First-principles data

formula & space group & case & method & computed band gap [eV] & observed \\
\hline
SbFeO3 & R3m & -0.75% uniaxial strain along [0001] & DFT (PBE) & 0.8 & - \\
InGa$_{2}$Sb$_{3}$ & I$\bar{4}$m2 & ε$_{biax}$ = -1.2% in the (100) plane & r2SCAN meta-GGA & 0.2 & - \\
Pb$_{2}$SnTiO$_{6}$ & P4/mmm & - & HSE06 hybrid DFT & 3.0 & - \\
rock-salt scandium nitride & Fm$\bar{3}$m & ε$_{biax}$ = -0.75% in the (001) plane & SCAN & 0.3 & unstrained ScN (Fm-3m): band gap 0.9 eV \\
Ti$_{2}$TaVC$_{4}$ & C2/m & ε$_{biax}$ = -4.5% in the (001) plane & LAK & 0.0 & - \\
ordered Ga$_{0.4}$Al$_{0.6}$P$_{0.6}$As$_{0.4}$ & Cm & - & PBE+D3 & 1.5 & - \\
ordered Zr$_{0.25}$Ti$_{0.75}$Si & Pm & ε$_{biax}$ = -1% in the (001) plane & DFT-LDA & 0.0 & - \\
MnZnS2 & Cm & -1.5% biaxial strain in the (010) plane & DFT (PBEsol) & 1.0 & - \\
Cs$_{2}$SnPbCl$_{6}$ & P4/mmm & - & WC & 1.1 & - \\
TiWAs$_{2}$ & Imm2 & ε$_{biax}$ = -0.5% in the (010) plane & AM05 & 0.0 & - \\
ordered CdS$_{0.5}$Se$_{0.5}$ & P$\bar{6}$m2 & ε$_{biax}$ = +1.2% in the (0001) plane & HSE06 hybrid DFT & 0.7 & - \\
ordered Mg$_{0.5}$Zn$_{0.5}$Se & P3m1 & +2.25% uniaxial deformation along [11$\bar{2}$0] & HSE06@PBE & 2.4 & - \\
WMoO6 & - & sheet & SCAN & 1.5 & - \\
HfTi$_{2}$ & C2/m & +2.4% uniaxial deformation along [001] & DFT-LDA & 0.0 & - \\
KCd$_{4}$P$_{3}$ & R$\bar{3}$m & ε$_{biax}$ = +3% in the (0001) plane & HSEsol & 0.2 & - \\
ordered W$_{0.5}$Mo$_{1.5}$Ta$_{0.5}$Nb$_{0.5}$ & Cmm2 & - & DFT-LDA & 0.0 & - \\
Au2ClBr & I41md & -3.6% biaxial strain in the (001) plane, other dimensions held & PBE0@PBE & 3.3 & - \\
ordered Ge$_{2.5}$Si$_{0.5}$N$_{4}$ & F$\bar{4}$3m & ε$_{biax}$ = -3% in the (001) plane & HSE06@PBE & 2.9 & - \\
wurtzite magnesium oxide & P6$_{3}$mc & - & HSE06@PBE & 5.1 & MgO (Fm-3m): band gap 7.6 eV \\
ordered Al$_{0.25}$Ga$_{0.75}$N & P3m1 & - & DFT (PBEsol) & 2.3 & Al0.25Ga0.75N (alloy): optical gap 4.2 eV (film, nanostructure, 10 K, approximate absorption edge, waveguide layer in GaN quantum dot heterostructure, photoluminescence excitation) \\
ZrTa$_{2}$Nb$_{3}$N$_{6}$ & Cm & -1.5% uniaxial deformation along [001] & DFT (PBEsol) & 0.0 & - \\
LaYO$_{3}$ (lanthanum yttrium oxide) & P3m1 & - & DFT-LDA & 3.9 & - \\
BiSbS$_{3}$ & - & two-dimensional crystal & DFT (PBE) & 0.9 & - \\
LuPO$_{4}$ (lutetium phosphate) & P6$_{2}$22 & - & DFT (PBEsol) & 5.3 & LuPO4 (I41/amd): optical gap 8.6 eV (host exciton creation energy) \\
K2MgSnF6 & C2/m & - & HSE06 hybrid DFT & 4.0 & - \\
CuIr & P4/mmm & - & DFT-LDA & 0.0 & - \\
2H-MoTe2 & P63/mmc & +3% biaxial strain in the (0001) plane & HSE06@PBE & 0.9 & unstrained MoTe2 (2H, P63/mmc): band gap 1.0 eV (bulk, indirect) \\
ordered GaP$_{0.5}$As$_{0.5}$ & Cm & -3% biaxial strain parallel to (100), zero out-of-plane strain & GW (G0W0@PBE) & 1.5 & unstrained GaP0.5As0.5 (alloy, F-43m): band gap 2.0 eV (300 K) \\
ordered ZnS$_{0.625}$Se$_{0.375}$ & P3m1 & - & vdW-DF-cx & 1.8 & - \\
LuAlO$_{3}$ (LuAP) & R3c & ε$_{biax}$ = -0.8% in the (0001) plane & HSE06@PBE & 7.2 & - \\
Cs₂PtBr₃F₃ & Fmm2, #42 & on the lattice of Cs2PtCl3F3 & PBE0 & 3.0 & - \\
ordered W$_{0.25}$Mo$_{0.75}$S$_{2}$ & Pm & - & LDA+SOC & 0.0 & - \\